DFT results

At the r2SCAN level, tetragonal YPt₂Ni (space group P4/mmm, tetragonal) shows an a-axis lattice constant of 4.037 Å, a c-axis lattice parameter of 4.003 Å, a theoretical density of 13.69 g/cm3 and a mean NN distance of 2.842 Å.
At the r2SCAN level, Ta3WAl12 (space group Immm) (+3% biaxial strain in the (001) plane) shows an a-axis lattice constant of 5.568 Å, a b lattice parameter of 8.688 Å, a c-axis lattice parameter of 10.72 Å, a theoretical density of 6.724 g/cm3, a mean NN distance of 2.677 Å and a shortest Al–X distance (X in the first shell) of 2.657 Å.
According to r2SCAN, monoclinic HfTi₂Zn₂Al₂ (space group C2/m, monoclinic) (+2.25% (001) biaxial strain) has an a-axis lattice constant of 8.555 Å, a b lattice parameter of 5.969 Å, a c-axis lattice parameter of 9.440 Å, a theoretical density of 6.491 g/cm3, a mean NN distance of 2.654 Å and a shortest Ti–X distance (X in the first shell) of 2.782 Å.
According to HSE06, MgHgTe2 (space group Pmn21) has an a-axis lattice constant of 4.618 Å, a b lattice parameter of 9.179 Å, a c-axis lattice parameter of 6.513 Å, a theoretical density of 5.775 g/cm3, a mean NN distance of 2.808 Å and a shortest Hg–X distance (X in the first shell) of 2.837 Å.
According to r2SCAN, A15 Cr₃Pt (+1.5% (111) biaxial strain) has an a-axis lattice constant of 4.645 Å, a theoretical density of 11.64 g/cm3, a mean NN distance of 2.390 Å, a shortest Pt–X distance (X in the first shell) of 2.590 Å, a distance from platinum to the furthest atom in its first coordination sphere of 2.604 Å and a perpendicular strain ε⊥ along the (111) normal of -1.997 %. In experiments on unstrained Cr3Pt (Pm-3n), a = 4.706 Å (diffraction).
At the HSE06 level, monoclinic CsAlSe₂ (space group C2/c, monoclinic) shows an a-axis lattice constant of 7.922 Å, a b lattice parameter of 12.83 Å, a c-axis lattice parameter of 6.058 Å, a theoretical density of 3.710 g/cm3, a mean NN distance of 2.753 Å and a conventional unit cell angle β of 112.4 °.
At the r2SCAN level, hexagonal Ta₂NbN₃ (space group P6̄, hexagonal) (-1.5% (0001) biaxial strain) shows an a-axis lattice constant of 5.137 Å, a c-axis lattice parameter of 2.937 Å, a theoretical density of 12.29 g/cm3, a mean NN distance of 2.064 Å, a shortest N–X distance (X in the first shell) of 2.017 Å and a distance from nitrogen to the furthest atom in its first coordination sphere of 2.167 Å.
According to r2SCAN, TaNb5Mo6 (space group Immm) (+1.5% biaxial strain in the (100) plane) has an a-axis lattice constant of 4.479 Å, a b lattice parameter of 6.540 Å, a c-axis lattice parameter of 13.85 Å, a theoretical density of 9.994 g/cm3, a mean NN distance of 2.772 Å and a shortest Ta–X distance (X in the first shell) of 2.775 Å.